First-principles data

DFT (PBE) gives SrSbO3 [Pm-3m, no. 221] a cell volume per atom of 15.1 A^3/atom.
DFT (PBE) gives intermetallic Ho12Mn2Pb3 [I4/mmm, no. 139] a cell volume per atom of 27.6 A^3/atom.
PBE+D3(BJ) gives In4Se3S [P3m1, no. 156] (+1% biaxial strain in the (0001) plane) a cell volume per atom of 28.6 A^3/atom.
DFT (PBEsol) predicts that CaPd2P2 [I4/mmm] (+1% biaxial strain in the (001) plane) has a cell volume per atom of 16.5 A^3/atom.
DFT (PBEsol) predicts that NaCu3O2 [R-3m] (remark: doubtful) has a cell volume per atom of 14.4 A^3/atom.
Experimentally, unstrained GaMo3 (Pm-3n) has a volume of 15.05 Å³/atom (2 K, diffraction). MACE-MPA-0 (machine-learned potential) predicts that A15 GaMo3 (+1.5% biaxial strain in the (001) plane) has a cell volume per atom of 15.6 A^3/atom.
DFT (PBE) predicts that Tm2Cr3SnGe4 [C2/c] has a cell volume per atom of 18.4 A^3/atom.
GFN1-xTB (tight binding) predicts that In3Ga2As5 (indium gallium arsenide) [I-4m2, no. 119] (-0.5% biaxial strain in the (100) plane) has a cell volume per atom of 25.6 A^3/atom.
Measurements on NbN (P-6m2) find a volume of 10.44 Å³/atom (diffraction). DFT (PBE) predicts that WC-type NbN [P-6m2, no. 187] has a cell volume per atom of 10.9 A^3/atom.
MACE-MPA-0 (machine-learned potential) gives Ba8P4OH2 [I4/mmm, no. 139] a cell volume per atom of 30.2 A^3/atom.
As measured, Mn3GaN (Pm-3m) has a volume of 11.85 Å³/atom (diffraction). DFT (PBEsol) gives Mn3GaN [Pm-3m] (spins ferromagnetic) a cell volume per atom of 10.3 A^3/atom.
PBE+D3(BJ) predicts that HfS3 [P21/m] has a cell volume per atom of 19.8 A^3/atom.
DFT (PBEsol) gives Ge2Sb2Se2Te3 [Cm, no. 8] (-2.4% biaxial strain in the (001) plane) a cell volume per atom of 27.0 A^3/atom.
r2SCAN meta-GGA predicts that Pd2SnGe (palladium tin germanide) [Pmn2_1, no. 31] (-1% uniaxial strain along [100]) has a cell volume per atom of 17.8 A^3/atom.
DFT (PBE) gives intermetallic SmYFe17 [R3m, no. 160] a cell volume per atom of 13.6 A^3/atom.
DFT (PBEsol) gives intermetallic AgAl3 [P4/mmm, no. 123] a cell volume per atom of 16.3 A^3/atom.
PET-OMat-S (machine-learned potential) predicts that L12 AlNi3 (at 16 GPa) has a cell volume per atom of 10.4 A^3/atom.
DFT (PBE) gives Hf4CoSb2 (hafnium cobalt antimonide) [I4/mcm, no. 140] a cell volume per atom of 21.7 A^3/atom.
GFN1-xTB (tight binding) predicts that WNb2ReS8 (tungsten niobium rhenium sulfide) [Pmm2, no. 25] (-1% biaxial strain in the (001) plane) (remark: doubtful: it relaxed to a cell whose proportions differ from the given one's by over 8%) has a cell volume per atom of 15.8 A^3/atom.
Measurements on Ni3Sb4O6F6 (I-43m) find a volume of 13.87 Å³/atom (293 K, diffraction). PBE+U gives Ni3Sb4O6F6 [I-43m, no. 217] a cell volume per atom of 14.5 A^3/atom.
PBE+U predicts that Bi4Fe3O6F6 [I-43m, no. 217] has a cell volume per atom of 16.2 A^3/atom.
MACE-MPA-0+D3(BJ) (machine-learned potential) predicts that Y2MgZrO6 [P21/c] has a cell volume per atom of 12.3 A^3/atom.
DFT (PBEsol) predicts that GeSi2C2Sn [P3m1, no. 156] has a cell volume per atom of 15.5 A^3/atom.
DFT (PBE) predicts that CdPtSe2 [P-3m1] has a cell volume per atom of 25.9 A^3/atom.